pyrite-type RuS2 (space group Pa-3, No. 205)
functional: vdW-DF3-opt2
a-axis length: 5.629 Å
measured: a = 5.609 Å (pyrite)

orthorhombic Ir2S3 (space group Pbcn, No. 60)
functional: DFT (LDA)
ΔHf: -0.5 eV/atom
measured: formation enthalpy -234 kJ/mol, or -0.485 eV/atom

δ-MoN (space group P6_3mc, No. 186)
functional: r2SCAN0
computed electronic band gap: 0.0 eV
measured: band gap 0 eV (a metal, no gap)

orthorhombic K3SbS4
functional: HSE06+D3
computed lowest direct bandgap: 3.51 eV